Compound; Space group; System; experiment; Functional; Remark; Result
Ca1 Pt3 Sr1 Zn1; R3m; under 5 GPa pressure; -; rMS-RPBEl; -; density of electronic states g(E) within roughly 0.2 eV on either side of the Fermi level 0.275 states/eV per atom
Ga1 Hf2 N1; R3m; under 10 GPa pressure; -; PBEsol; -; "ab-plane ρ × λ 13.50 10⁻¹⁶ Ω m²; c-axis resistivity–mean free path product 21.05 10⁻¹⁶ Ω m²"
Li1 Pd7; Fm-3m; -; -; GFN1-xTB (tight binding); -; lowest zone-centre optic mode frequency (negative when imaginary) 76.15 cm^-1
Ge3N4; I-43d; -; Ge3N4 (phase not stated): formation enthalpy -15.1 kcal/mol (298 K); r2SCAN+D3(BJ); -; E_f -0.16 eV/atom
Sr3As2P; P-62m; -; -; HSE06; -; E_f -1.20 eV/atom
Ru3 Ta2; Fmmm; -; -; HSEsol+SOC; -; V/N 15.2 Å³ per atom
GaAl4As5; I-4m2; -; -; r²SCAN; -; "hole effective mass (harmonic mean over directions) 0.241 m_e; G_VRH 45.38 GPa; Hill-averaged Young's modulus 113.5 GPa; Voigt-Reuss-Hill Poisson ratio ν_VRH 0.250; theoretical Vickers hardness (H_v, empirical model) 6.853 GPa"
ordered Cd0.8Mg0.2Te; R3m; -; -; PET-MAD-S 1.6+D3(BJ) (machine-learned potential); without LO-TO splitting; highest optical phonon frequency at Γ 279 cm^-1
Li1 Mo1 Ta2; P4/mmm; in the unit cell of Ta2MoZn; -; PBEsol; -; "ab-plane ρ × λ 7.950 10⁻¹⁶ Ω m²; c-axis resistivity–mean free path product 9.976 10⁻¹⁶ Ω m²"
AgCuIn; I4mm; -; -; WC; -; "density of electronic states g(E) within roughly 0.2 eV on either side of the Fermi level 0.256 states/eV per atom; ⟨v_F⟩ 11.76 10⁵ m/s"
C2 Ge2 Ti1 V3; P3m1; -; -; PBEsol; -; E_f -0.66 eV/atom
Cu2 Ta1; I4/mmm; -; -; r²SCAN; -; c-axis resistivity–mean free path product 8.176 10⁻¹⁶ Ω m²
Ba4N2HI; R-3m; -; -; r²SCAN; -; calculated min. direct gap 1.424 eV
rutile SnO2; P42/mnm; +3.6% biaxial strain in the (110) plane, other dimensions held; -; PBEsol; -; "strain energy 47.26 meV/atom; mean in-plane stress σ_∥ (positive = tensile) 15.71 GPa"
manganese carbodiimide (MnCN2); P-6m2; -; -; optPBE-vdW; -; V/N 11.6 Å³ per atom
C4 Si1 Ta1 V2; P3m1; -; -; r²SCAN; -; lowest zone-centre optic mode frequency (negative when imaginary) 79.81 cm^-1
Cd2 Hg1 S2 Te1; Imm2; -; -; LDA; -; V/N 27.3 Å³ per atom
Ag1 As1 Li2 S4; I-42m; (100) plane strained biaxially by +1.5%; -; r²SCAN; -; V/N 21.1 Å³ per atom
Hf3 Sc1 Zr2; P-62m; -; -; r²SCAN; -; E_f -0.01 eV/atom
Zn3STe2; P3m1; -; -; PET-OMat-S (machine-learned potential); -; "G_VRH 23.80 GPa; Hill-averaged Young's modulus 61.28 GPa; C11 84.62 GPa; C12 32.92 GPa; C13 25.28 GPa; C33 96.61 GPa"
Mo1 N4 Ti2 V1; P-6m2; -; -; HSE12+SOC; -; density of electronic states g(E) within roughly 0.2 eV on either side of the Fermi level 0.321 states/eV per atom
La3SbBiAs; C2/c; at 2 GPa; -; LDA; -; density of electronic states g(E) within roughly 0.4 eV on either side of the Fermi level 0.210 states/eV per atom
Au1 C2 N3; Cmcm; (001) plane strained biaxially by +1.2%; -; rVV10; -; "strain energy 0.460 meV/atom; mean in-plane stress σ_∥ (positive = tensile) 0.416 GPa"
Ca2 La1 Sc1; P4mm; -; -; PBEsol; -; E_f 0.09 eV/atom
8H-zinc sulphide; P63mc; +1.6% equibiaxial strain in (11-20), other strain components zero; unstrained ZnS (F-43m): highest zone-centre phonon 278 cm⁻¹ (at 16 K, by Raman scattering); r²SCAN; without LO-TO splitting; highest optical phonon frequency at Γ 329 cm^-1
Be1 Cu2 Ge1 Se1 Te3; P1; -; -; HSE06; -; energy of mixing ΔE_mix (reference states: BeCu2GeTe4 and BeCu2GeSe4, both in space group I-4) 12.06 meV/atom
Na2LiSb; F-43m; -; -; HSE06; -; E_f -0.55 eV/atom
Cd1 Hf1 Pd6; P4/mmm; -; -; HISS; -; calculated E_gap 0.00 eV
TaFeNiAl; F-43m; -; -; PET-OMat-S (machine-learned potential); -; V/N 13.2 Å³ per atom
Al2 As1 B1 P2; P3m1; (10-10) plane strained biaxially by -0.5%; -; evGW0@r2SCAN; -; calculated E_gap 1.88 eV
zincite (zinc(II) oxide); -; under uniaxial strain of +2% in the [11-20] direction; unstrained ZnO (P63mc): highest zone-centre phonon 551.7 cm⁻¹ (single crystal, 10 K, inelastic neutron scattering); PBEsol; without LO-TO splitting; highest optical phonon frequency at Γ 525 cm^-1
Au1 Ni1 Pd1 Sn2; P3m1; -; -; MS1; -; density of electronic states g(E) within roughly 0.2 eV on either side of the Fermi level 0.391 states/eV per atom